DFT results

Task: estimate the r2SCAN+D3(BJ) result for PtNbSe4 in P2/m.
Answer: near-Fermi-level density of states (DOS, window half-width ≈ 0.2 eV) 0.550 states/eV per atom

Q: What does DFT-HSE06 give for MgHg2Be2ZnS6 in Cm?
A: The calculated E_gap is 2.5 eV.

Task: estimate the MACE-MPA-0 (machine-learned potential) result for GaAu2Y3 in P4/mmm, No. 123 (uniaxial [100] strain of -0.75%) (remark: without LO-TO splitting).
Answer: highest phonon wavenumber at q = 0 (without LO–TO splitting) 145 cm^-1

Task: estimate the DFT-r2SCAN result for MgPt6Pd in Fm-3m.
Answer: unit-cell edge length a 7.856 angstrom, calculated density 17.83 g cm⁻³ and mean nearest-neighbor separation 2.777 angstrom

Experimentally, unstrained AgGaO2 (3-layer polytype, R-3m) has a band gap of 2.5 eV (powder, diffuse reflectance).
Task: estimate the DFT-r2SCAN result for alpha-AgGaO2 in R-3m (+3% uniaxial strain along [1-100], other dimensions held).
Answer: calculated E_gap 1.0 eV

Task: estimate the DFT-PBEsol result for ScSi2NbO8 in I-4, No. 82.
Answer: ε(0) 18

Q: What does DFT-r2SCAN give for aluminum tetraoxycarbide in Cmc21, No. 36 (+2.25% strain along [001], no Poisson relaxation)?
A: The calculated smallest direct gap is 4.324 eV.

Q: What does PBEsol+SOC give for BiRhZr in F-43m, No. 216?
A: The cell volume per atom is 21 Å3/atom.

Q: What does AM05 give for AlSc2YN4 in R-3m, No. 166 (+0.8% biaxial strain parallel to (10-10)) (remark: doubtful: the gap is so narrow that the bands may be crossed or inverted)?
A: The calculated smallest direct gap is 1.139 eV.

Q: What does DFT-HSE06 give for Ga2V2Y in I4/mmm, No. 139 (at 5 gigapascals)?
A: The near-Fermi-level density of states (DOS, window half-width ≈ 0.2 eV) is 0.695 states/eV per atom.

Task: estimate the DFT-PBEsol result for MgCu2SiS3Te in Cm, No. 8.
Answer: formation energy per atom -0.6 eV/atom

Task: estimate the WC result for CoAgP in F-43m, No. 216 (same cell size and shape as RhCoP).
Answer: calculated E_gap 0.0 eV